Calculated properties

When LiI (Fm-3m) (at 1 GPa) is calculated with GW (G₀W₀@LDA), the theoretical band gap is 6.07 eV. As measured, LiI (Fm-3m) at ambient pressure has a band gap of 6.4 eV.
We ran r2SCAN on bismuth copper sulfide (BiCu3S3) (R-3) (-0.8% biaxial strain in the (0001) plane) and found that its theoretical band gap is 1.02 eV. In experiments on unstrained BiCu3S3 (P212121), the band gap is 1.2 eV (indirect, approximate, optical absorption).
We ran HSE06@PBE on GeBi4Te7 (P-3m1) (at 2 GPa) (remark: doubtful: the step to a band edge, which was taken from another method's bands, may not hold here) and found that its theoretical band gap is 0.58 eV. In the lab, GeBi4Te7 (P-3m1) at ambient pressure shows a band gap of 0.21 eV (powder, temperature dependence of resistivity in the intrinsic region).
We ran HSEsol on luzonite-type InGa3P4 and found that its theoretical band gap is 2.02 eV.
When SnCd2SeTe2 (Imm2) is calculated with PBE, the theoretical band gap is 0.00 eV.
When GeSi2N4 (R3m) (+2.4% uniaxial strain along [1-100], other dimensions held) is calculated with HSE06@PBE, the theoretical band gap is 3.51 eV.
When the W-Mo-Co compound WMoCo6 (P-6m2) is calculated with PBEsol, the theoretical band gap is 0.00 eV.
We ran HSE06@PBE on lanthanum yttrium aluminum oxide (LaYAl2O6) (P4/mmm) and found that its theoretical band gap is 4.85 eV.
We ran HSE06@PBE on yttrium orthoniobate (YNbO4) (Cmmm) (at 12 GPa) and found that its theoretical band gap is 4.42 eV. Measurements on YNbO4 (monoclinic fergusonite, C2/c) at ambient pressure find a band gap of 4.55 eV (powder, UV-vis diffuse reflectance).
When Pb2TiSiO6 (Fm-3m) is calculated with HSE06, the theoretical band gap is 3.07 eV.
When barium calcium titanium oxide (BaCaTi2O6) (Imm2) (-1% uniaxial strain along [100]) is calculated with AM05, the theoretical band gap is 2.38 eV.
We ran HSE06 on gallium(II) selenide (GaSe) (P63/mmc) (on the lattice of GaTe) and found that its theoretical band gap is 0.64 eV. Experiment gives unstrained GaSe (P-6m2) a band gap of 2.03 eV (300 K, quoted from Bube 1960).
When chromium orthoniobate (CrNbO4) (Imm2) is calculated with PBEsol, the theoretical band gap is 0.32 eV. In the lab, CrNbO4 (alloy, P42/mnm) shows a band gap of 2.39 eV (UV-vis diffuse reflectance).
We ran HSE06@PBE on Sn2GeSiO8 (Pmmm) (+1.6% uniaxial strain along [100]) and found that its theoretical band gap is 2.58 eV.
When tin magnesium oxide (SnMgO2) (P4mm) (at 4 GPa) is calculated with PBE+D3(BJ), the theoretical band gap is 0.87 eV.
We ran AM05 on LiNb2O5 (Cmcm) and found that its theoretical band gap is 0.00 eV.
We ran PBE+D3(BJ) on trigonal tellurium (-2.4% biaxial strain in the (0001) plane, other dimensions held) and found that its theoretical band gap is 0.00 eV. In the lab, unstrained Te (hexagonal, P3121) shows a band gap of 0.34 eV.
We ran GW (G₀W₀@PBE) on scandium indium gallium oxide (ScIn2GaO6) (R3) and found that its theoretical band gap is 3.44 eV.
When Ti5S8 (C2/m) is calculated with PBEsol, the theoretical band gap is 0.00 eV.
When indium gallium selenide (InGaSe2) (R3m) (at 4 GPa) is calculated with HSE06, the theoretical band gap is 1.29 eV.
When SnGe3S2Se2 (Pm) (-1.6% biaxial strain in the (001) plane) is calculated with LDA, the theoretical band gap is 0.44 eV.
When aluminum indium gallium arsenide (AlInGa2As4) (P-4m2) (-1.5% uniaxial strain along [110]) is calculated with PBEsol, the theoretical band gap is 0.31 eV.
When gadolinium(III) oxide (Gd2O3) (P-3m1) (on the lattice of Y2O3) is calculated with PBEsol, the theoretical band gap is 3.06 eV. As measured, unstrained Gd2O3 (bixbyite, Ia-3) has a band gap of 5.3 eV.
We ran r2SCAN on Cd2AsI (R3m) and found that its theoretical band gap is 0.17 eV.